Calculated properties

monoclinic In4SbS8 [Cm, no. 8] was studied in r2SCAN+rVV10, where its bulk elastic modulus equals 31 GPa.
trigonal HgPd2Te3 [P-3m1, no. 164] was studied in r2SCAN+rVV10, where its bulk elastic modulus equals 55 GPa.
Within r2SCAN+rVV10, orthorhombic SrAg2SnS4 [I222, no. 23] is found to have a bulk elastic modulus of 47 GPa.
DyMn2O6 [P-31m] was studied in DFT (r2SCAN), where its bulk elastic modulus equals 176 GPa.
Within DFT (r2SCAN), cubic AgCdCr4Se8 [F-43m, no. 216] is found to have a bulk elastic modulus of 72 GPa.
stannite Ag2CdGeSe4 was studied in DFT (r2SCAN), where its bulk elastic modulus equals 53 GPa.
monoclinic Ho5S7 [C2/m, no. 12] was studied in DFT (r2SCAN), where its bulk elastic modulus equals 86 GPa.
orthorhombic lead formate [P212121, no. 19] was studied in r2SCAN+rVV10, where its bulk elastic modulus equals 41 GPa.
orthorhombic Lu2UO6 [Immm, no. 71] was studied in DFT (r2SCAN), where its bulk elastic modulus equals 207 GPa.
Experiment gives SrZrO3 (Pnma) a bulk modulus of 157 GPa (powder, quoted from McKnight et al. and Knight and Bull). SrZrO3 [Pnma] was studied in r2SCAN+rVV10, where its bulk elastic modulus equals 164 GPa.
Within DFT (r2SCAN), orthorhombic Ta7B4C4 [Immm, no. 71] is found to have a bulk elastic modulus of 321 GPa.
LuNiAl2 [Cmcm] was studied in DFT (r2SCAN), where its bulk elastic modulus equals 106 GPa.
Within r2SCAN+U, MnFeO3 [Ibca] is found to have a bulk elastic modulus of 185 GPa.
orthorhombic Ca2Ni2Cu [Immm, no. 71] was studied in DFT (r2SCAN), where its bulk elastic modulus equals 69 GPa.
orthorhombic Ca2Cu3 [Cmcm, no. 63] was studied in DFT (r2SCAN), where its bulk elastic modulus equals 48 GPa.
AgIn2AsSe2 [I-4m2] was studied in DFT (r2SCAN), where its bulk elastic modulus equals 52 GPa.